Calculated properties

When ordered RhGa₀.₅Al₀.₅ (space group Fm3̄m) is calculated with r²SCAN, the net magnetic moment μ is 0.0 μB per atom.

When LaIrSb (space group Pnma) (compare: mixture) is calculated with PBEsol against the same mixture, the ΔE vs. competing-phase mixture (PBEsol) is 6 meV per atom.

We ran PBEsol on the stack of palladium substrate, Co₃ film and Re₅ capping layer at a strain of +0.5% and found that its elastic strain energy stored in the magnetic film and capping layer is 2.29 J/m^2.

We ran r²SCAN on SrRh2P2 (space group I4/mmm) and found that its average volume per atom is 18 Å³ per atom.

When the (0001) surface of RbTh4As5 (space group R-3m) (another cut) is calculated with PBE, the surface energy σ is 0.6 J/m^2.

We ran r2SCAN+U on Ba2FeTiO6 (space group P4/mmm) and found that its net magnetic moment μ is 0.4 μB per atom.

When silicon doped with 1×10¹³ cm⁻³ of gallium at a strain of +0.45% is calculated with effective-mass theory with HSE06 parameters and dopant level, in ionisation statistics, the freeze-out temperature Tf is 51.1 K.

When Cu₃VO₄ (space group I4̄2m) is calculated with r2SCAN+rVV10, the theoretical band gap Eg is 0.4 eV. When it is measured, the optical gap is 1.17 eV (roughly, at an unstated temperature, by diffuse reflectance, on a powder).

When Y₂NiIn (space group Cmcm) (species: H2) is calculated with r²SCAN, the energy liberated on incorporation of H₂ is 2.26 eV per molecule and the first-step gravimetric H₂ capacity is 0.29 %.

We ran r²SCAN on a CaHf₂Pt₂(001) slab (space group I4/mmm) and found that its surface energy σ is 1.0 J/m^2.

When Pt₂AuGa (space group P4/nmm) is calculated with r²SCAN, the average volume per atom is 15 Å³ per atom.

We ran PBE+U on NiO/NiO/NiO/Ag(100) at −0.2% strain and found that its WF is 3.64 eV, its ordering energy is 74.3 meV, its thickness-integrated film stress is -3.30 N/m and its work per unit area to separate the interface into two free surfaces is 0.462 J/m^2.

When SrAg₂Ge₂ (space group I4/mmm) is calculated with PBE, the average volume per atom is 22 Å³ per atom. In experiments on it, the volume is 21.49 Å³/atom (diffraction).

We ran HSE06 on Zn2BeS3 (space group Imm2) and found that its theoretical band gap Eg is 4.1 eV.

When Mg₃PN (space group Pnma) is calculated with r2SCAN+rVV10, the mass density is 2.73 g/cm^3, the ΔE vs. competing phases is -32 meV per atom and the cohesive energy (E_coh) is 3.68 eV atom⁻¹.

We ran r2SCAN+rVV10 on LaAuSb (space group P6₃/mmc) and found that its formation energy is -1.1 eV atom⁻¹.

When Sc₂AsI₂ (space group R3̄m) is calculated with optB86b-vdW, the average volume per atom is 27 Å³ per atom.

When Si: silicon with 3 H added, structure 85332a is calculated with PBEsol, the energy difference ΔE with respect to the starting configuration is -0.54 eV.

When CeHfN₂ (space group R3̄m) is calculated with r²SCAN, the formation energy is -1.9 eV atom⁻¹.

When TlMgCl₃ (space group Pnma) is calculated with r²SCAN, the theoretical direct band gap is 4.81 eV.

When Er₅Pt₃ (space group P6₃/mcm) (compare: mixture) is calculated with LDA against the same mixture, the energy above the competing phase assemblage in the local-density approximation is 20 meV per atom.

We ran an optimally tuned hybrid (PBE-based) on KTl2InCl4 (space group Imm2) and found that its tuned SR EXX fraction is 46.4 % and its ⟨r²⟩ − ⟨r⟩² of the Wannier function used for tuning is 2.47 Å².

We ran r2SCAN+rVV10 on GdSBr (space group Pmmn) and found that its maximum atomic magnetic moment μ_max is 6.96 μ_B, its saturation magnetization is 0.00 T and its E(lowest non-FM order) − E(FM) is -4 meV per magnetic atom.

When RbBF4 (space group F-43m) is calculated with r²SCAN, the mass density is 2.88 g/cm^3 and the cohesive energy (E_coh) is 4.96 eV atom⁻¹.